Simulation summary

Calculations on scheelite-type strontium molybdate with r²SCAN+U yield a lattice thermal conductivity along a at 300 K by the Boltzmann equation in r2SCAN+U of 3.88 W/(m K), a lattice thermal conductivity along b at 300 K by the Boltzmann equation in r2SCAN+U of 3.88 W/(m K), a lattice thermal conductivity along c at 300 K by the Boltzmann equation in r2SCAN+U of 3.33 W/(m K), a lattice thermal conductivity in its best direction at 300 K by the Boltzmann equation in r2SCAN+U of 3.88 W/(m K), a free path beyond which half of the heat is carried at 300 K by the Boltzmann equation in r2SCAN+U of 16.4 nm and a mean lattice thermal conductivity with one isotope of each element at 300 K by the Boltzmann equation in r2SCAN+U of 3.75 W/(m K). As measured, SrMoO4 (I41/a) has a thermal conductivity of 4.2 W/(m K) (in the basal plane, 300 K) and a thermal conductivity of 4.2 W/(m K) (tetragonal, single crystal, along c, 300 K).
With r²SCAN+U, we obtain for infinite-layer CaCuO$_{2}$ (remark: without scattering by spins) a lattice thermal conductivity along a at 300 K by the Boltzmann equation in r2SCAN+U of 11.30 W/(m K), a lattice thermal conductivity along b at 300 K by the Boltzmann equation in r2SCAN+U of 11.30 W/(m K), a lattice thermal conductivity along c at 300 K by the Boltzmann equation in r2SCAN+U of 7.58 W/(m K), a lattice thermal conductivity in its best direction at 300 K by the Boltzmann equation in r2SCAN+U of 11.30 W/(m K) and a mean lattice thermal conductivity with one isotope of each element at 300 K by the Boltzmann equation in r2SCAN+U of 10.20 W/(m K).
With r²SCAN+U, we obtain for Mg$_{11}$NiO$_{12}$ in P4/mmm, #123 (remark: without scattering by spins) a lattice thermal conductivity along a at 300 K by the Boltzmann equation in r2SCAN+U of 37.57 W/(m K), a lattice thermal conductivity along b at 300 K by the Boltzmann equation in r2SCAN+U of 37.57 W/(m K), a lattice thermal conductivity along c at 300 K by the Boltzmann equation in r2SCAN+U of 31.32 W/(m K), a lattice thermal conductivity in its best direction at 300 K by the Boltzmann equation in r2SCAN+U of 37.57 W/(m K) and a mean lattice thermal conductivity with one isotope of each element at 300 K by the Boltzmann equation in r2SCAN+U of 37.35 W/(m K).
Calculations on Mo$_{2}$NaO$_{4}$Rb in P2/m, #10 with r²SCAN+U (remark: without scattering by spins) yield a lattice thermal conductivity along a at 300 K by the Boltzmann equation in r2SCAN+U of 3.79 W/(m K), a lattice thermal conductivity along b at 300 K by the Boltzmann equation in r2SCAN+U of 3.85 W/(m K), a lattice thermal conductivity along c at 300 K by the Boltzmann equation in r2SCAN+U of 1.85 W/(m K), a lattice thermal conductivity in its best direction at 300 K by the Boltzmann equation in r2SCAN+U of 3.85 W/(m K) and a mean lattice thermal conductivity with one isotope of each element at 300 K by the Boltzmann equation in r2SCAN+U of 3.18 W/(m K).
With r²SCAN+U, we obtain for orthorhombic tungsten dioxide in Pnma, #62 a lattice thermal conductivity along a at 300 K by the Boltzmann equation in r2SCAN+U of 31.79 W/(m K), a lattice thermal conductivity along b at 300 K by the Boltzmann equation in r2SCAN+U of 29.62 W/(m K), a lattice thermal conductivity along c at 300 K by the Boltzmann equation in r2SCAN+U of 20.40 W/(m K), a lattice thermal conductivity in its best direction at 300 K by the Boltzmann equation in r2SCAN+U of 31.79 W/(m K), a free path beyond which half of the heat is carried at 300 K by the Boltzmann equation in r2SCAN+U of 156.6 nm and a mean lattice thermal conductivity with one isotope of each element at 300 K by the Boltzmann equation in r2SCAN+U of 27.87 W/(m K).
Calculations on AgAsCa$_{2}$Ni$_{2}$O$_{12}$V$_{2}$ in Ibca, #73 with r²SCAN+U (remark: without scattering by spins) yield a lattice thermal conductivity along a at 300 K by the Boltzmann equation in r2SCAN+U of 2.58 W/(m K), a lattice thermal conductivity along b at 300 K by the Boltzmann equation in r2SCAN+U of 2.50 W/(m K), a lattice thermal conductivity along c at 300 K by the Boltzmann equation in r2SCAN+U of 2.28 W/(m K), a lattice thermal conductivity in its best direction at 300 K by the Boltzmann equation in r2SCAN+U of 2.58 W/(m K) and a mean lattice thermal conductivity with one isotope of each element at 300 K by the Boltzmann equation in r2SCAN+U of 2.46 W/(m K).
With r²SCAN+U, we obtain for Mg$_{3}$O$_{4}$V in R-3m, #166 (remark: without scattering by spins) a lattice thermal conductivity along a at 300 K by the Boltzmann equation in r2SCAN+U of 32.60 W/(m K), a lattice thermal conductivity along b at 300 K by the Boltzmann equation in r2SCAN+U of 32.60 W/(m K), a lattice thermal conductivity along c at 300 K by the Boltzmann equation in r2SCAN+U of 21.30 W/(m K), a lattice thermal conductivity in its best direction at 300 K by the Boltzmann equation in r2SCAN+U of 32.60 W/(m K) and a mean lattice thermal conductivity with one isotope of each element at 300 K by the Boltzmann equation in r2SCAN+U of 31.25 W/(m K).
With r²SCAN+U, we obtain for Co$_{3}$Mn$_{7}$O$_{11}$ in P1, #1 (remark: without scattering by spins) a lattice thermal conductivity along a at 300 K by the Boltzmann equation in r2SCAN+U of 3.59 W/(m K), a lattice thermal conductivity along b at 300 K by the Boltzmann equation in r2SCAN+U of 3.84 W/(m K), a lattice thermal conductivity along c at 300 K by the Boltzmann equation in r2SCAN+U of 3.51 W/(m K), a lattice thermal conductivity in its best direction at 300 K by the Boltzmann equation in r2SCAN+U of 4.21 W/(m K) and a mean lattice thermal conductivity with one isotope of each element at 300 K by the Boltzmann equation in r2SCAN+U of 3.68 W/(m K).
Calculations on KNaNi$_{2}$O$_{4}$ in C2/m, #12 with r²SCAN+U (remark: without scattering by spins) yield a lattice thermal conductivity along a at 300 K by the Boltzmann equation in r2SCAN+U of 8.26 W/(m K), a lattice thermal conductivity along b at 300 K by the Boltzmann equation in r2SCAN+U of 23.13 W/(m K), a lattice thermal conductivity along c at 300 K by the Boltzmann equation in r2SCAN+U of 5.41 W/(m K), a lattice thermal conductivity in its best direction at 300 K by the Boltzmann equation in r2SCAN+U of 23.13 W/(m K) and a mean lattice thermal conductivity with one isotope of each element at 300 K by the Boltzmann equation in r2SCAN+U of 12.52 W/(m K).
Calculations on CuAl2O4 in I41/amd with r²SCAN+U (remark: without scattering by spins) yield a lattice thermal conductivity along a at 300 K by the Boltzmann equation in r2SCAN+U of 5.99 W/(m K), a lattice thermal conductivity along b at 300 K by the Boltzmann equation in r2SCAN+U of 5.99 W/(m K), a lattice thermal conductivity along c at 300 K by the Boltzmann equation in r2SCAN+U of 6.78 W/(m K), a lattice thermal conductivity in its best direction at 300 K by the Boltzmann equation in r2SCAN+U of 6.78 W/(m K) and a mean lattice thermal conductivity with one isotope of each element at 300 K by the Boltzmann equation in r2SCAN+U of 6.27 W/(m K).
Calculations on NiV3O8 in P1 with r²SCAN+U (remark: without scattering by spins) yield a lattice thermal conductivity along a at 300 K by the Boltzmann equation in r2SCAN+U of 5.41 W/(m K), a lattice thermal conductivity along b at 300 K by the Boltzmann equation in r2SCAN+U of 4.41 W/(m K), a lattice thermal conductivity along c at 300 K by the Boltzmann equation in r2SCAN+U of 4.43 W/(m K), a lattice thermal conductivity in its best direction at 300 K by the Boltzmann equation in r2SCAN+U of 5.49 W/(m K) and a mean lattice thermal conductivity with one isotope of each element at 300 K by the Boltzmann equation in r2SCAN+U of 4.81 W/(m K).
With r²SCAN+U, we obtain for copper(II) molybdate-III (remark: without scattering by spins) a lattice thermal conductivity along a at 300 K by the Boltzmann equation in r2SCAN+U of 5.23 W/(m K), a lattice thermal conductivity along b at 300 K by the Boltzmann equation in r2SCAN+U of 6.65 W/(m K), a lattice thermal conductivity along c at 300 K by the Boltzmann equation in r2SCAN+U of 4.70 W/(m K), a lattice thermal conductivity in its best direction at 300 K by the Boltzmann equation in r2SCAN+U of 8.28 W/(m K) and a mean lattice thermal conductivity with one isotope of each element at 300 K by the Boltzmann equation in r2SCAN+U of 5.87 W/(m K).
With r²SCAN+U, we obtain for CrHfO$_{6}$Sb in P2$_{1}$/c, #14 (remark: without scattering by spins) a lattice thermal conductivity along a at 300 K by the Boltzmann equation in r2SCAN+U of 9.24 W/(m K), a lattice thermal conductivity along b at 300 K by the Boltzmann equation in r2SCAN+U of 9.79 W/(m K), a lattice thermal conductivity along c at 300 K by the Boltzmann equation in r2SCAN+U of 10.55 W/(m K), a lattice thermal conductivity in its best direction at 300 K by the Boltzmann equation in r2SCAN+U of 10.60 W/(m K) and a mean lattice thermal conductivity with one isotope of each element at 300 K by the Boltzmann equation in r2SCAN+U of 9.90 W/(m K).
Calculations on HfO$_{8}$SrV$_{2}$ in P2$_{1}$/c, #14 with r²SCAN+U yield a lattice thermal conductivity along a at 300 K by the Boltzmann equation in r2SCAN+U of 2.09 W/(m K), a lattice thermal conductivity along b at 300 K by the Boltzmann equation in r2SCAN+U of 1.50 W/(m K), a lattice thermal conductivity along c at 300 K by the Boltzmann equation in r2SCAN+U of 2.23 W/(m K), a lattice thermal conductivity in its best direction at 300 K by the Boltzmann equation in r2SCAN+U of 2.40 W/(m K), a free path beyond which half of the heat is carried at 300 K by the Boltzmann equation in r2SCAN+U of 9.3 nm and a mean lattice thermal conductivity with one isotope of each element at 300 K by the Boltzmann equation in r2SCAN+U of 1.94 W/(m K).
Calculations on F$_{3}$OW in P2$_{1}$2$_{1}$2$_{1}$, #19 with r²SCAN+U (remark: without scattering by spins) yield a lattice thermal conductivity along a at 300 K by the Boltzmann equation in r2SCAN+U of 1.87 W/(m K), a lattice thermal conductivity along b at 300 K by the Boltzmann equation in r2SCAN+U of 2.88 W/(m K), a lattice thermal conductivity along c at 300 K by the Boltzmann equation in r2SCAN+U of 2.48 W/(m K), a lattice thermal conductivity in its best direction at 300 K by the Boltzmann equation in r2SCAN+U of 2.88 W/(m K) and a mean lattice thermal conductivity with one isotope of each element at 300 K by the Boltzmann equation in r2SCAN+U of 2.42 W/(m K).
With r²SCAN+U, we obtain for O$_{12}$Tl$_{5}$V$_{3}$ in Ia-3d, #230 a lattice thermal conductivity along a at 300 K by the Boltzmann equation in r2SCAN+U of 1.12 W/(m K), a lattice thermal conductivity along b at 300 K by the Boltzmann equation in r2SCAN+U of 1.12 W/(m K), a lattice thermal conductivity along c at 300 K by the Boltzmann equation in r2SCAN+U of 1.12 W/(m K), a lattice thermal conductivity in its best direction at 300 K by the Boltzmann equation in r2SCAN+U of 1.12 W/(m K), a free path beyond which half of the heat is carried at 300 K by the Boltzmann equation in r2SCAN+U of 16.1 nm and a mean lattice thermal conductivity with one isotope of each element at 300 K by the Boltzmann equation in r2SCAN+U of 1.24 W/(m K).
Calculations on BaF$_{7}$MoZn in P2$_{1}$/c, #14 with r²SCAN+U (remark: without scattering by spins) yield a lattice thermal conductivity along a at 300 K by the Boltzmann equation in r2SCAN+U of 1.32 W/(m K), a lattice thermal conductivity along b at 300 K by the Boltzmann equation in r2SCAN+U of 1.40 W/(m K), a lattice thermal conductivity along c at 300 K by the Boltzmann equation in r2SCAN+U of 1.55 W/(m K), a lattice thermal conductivity in its best direction at 300 K by the Boltzmann equation in r2SCAN+U of 1.56 W/(m K) and a mean lattice thermal conductivity with one isotope of each element at 300 K by the Boltzmann equation in r2SCAN+U of 1.43 W/(m K).
With r²SCAN+U, we obtain for AgF$_{6}$Mn in P-1, #2 (remark: without scattering by spins) a lattice thermal conductivity along a at 300 K by the Boltzmann equation in r2SCAN+U of 3.27 W/(m K), a lattice thermal conductivity along b at 300 K by the Boltzmann equation in r2SCAN+U of 2.53 W/(m K), a lattice thermal conductivity along c at 300 K by the Boltzmann equation in r2SCAN+U of 3.60 W/(m K), a lattice thermal conductivity in its best direction at 300 K by the Boltzmann equation in r2SCAN+U of 3.66 W/(m K) and a mean lattice thermal conductivity with one isotope of each element at 300 K by the Boltzmann equation in r2SCAN+U of 2.96 W/(m K).
Calculations on MgNi$_{2}$O$_{3}$ in Immm, #71 with r²SCAN+U (remark: without scattering by spins) yield a lattice thermal conductivity along a at 300 K by the Boltzmann equation in r2SCAN+U of 38.09 W/(m K), a lattice thermal conductivity along b at 300 K by the Boltzmann equation in r2SCAN+U of 35.08 W/(m K), a lattice thermal conductivity along c at 300 K by the Boltzmann equation in r2SCAN+U of 32.53 W/(m K), a lattice thermal conductivity in its best direction at 300 K by the Boltzmann equation in r2SCAN+U of 38.09 W/(m K) and a mean lattice thermal conductivity with one isotope of each element at 300 K by the Boltzmann equation in r2SCAN+U of 36.38 W/(m K).
With r²SCAN+U, we obtain for O$_{6}$Pt$_{2}$Ti in Pbcn, #60 a lattice thermal conductivity along a at 300 K by the Boltzmann equation in r2SCAN+U of 15.11 W/(m K), a lattice thermal conductivity along b at 300 K by the Boltzmann equation in r2SCAN+U of 24.64 W/(m K), a lattice thermal conductivity along c at 300 K by the Boltzmann equation in r2SCAN+U of 30.82 W/(m K), a lattice thermal conductivity in its best direction at 300 K by the Boltzmann equation in r2SCAN+U of 30.82 W/(m K), a free path beyond which half of the heat is carried at 300 K by the Boltzmann equation in r2SCAN+U of 123.6 nm and a mean lattice thermal conductivity with one isotope of each element at 300 K by the Boltzmann equation in r2SCAN+U of 23.83 W/(m K).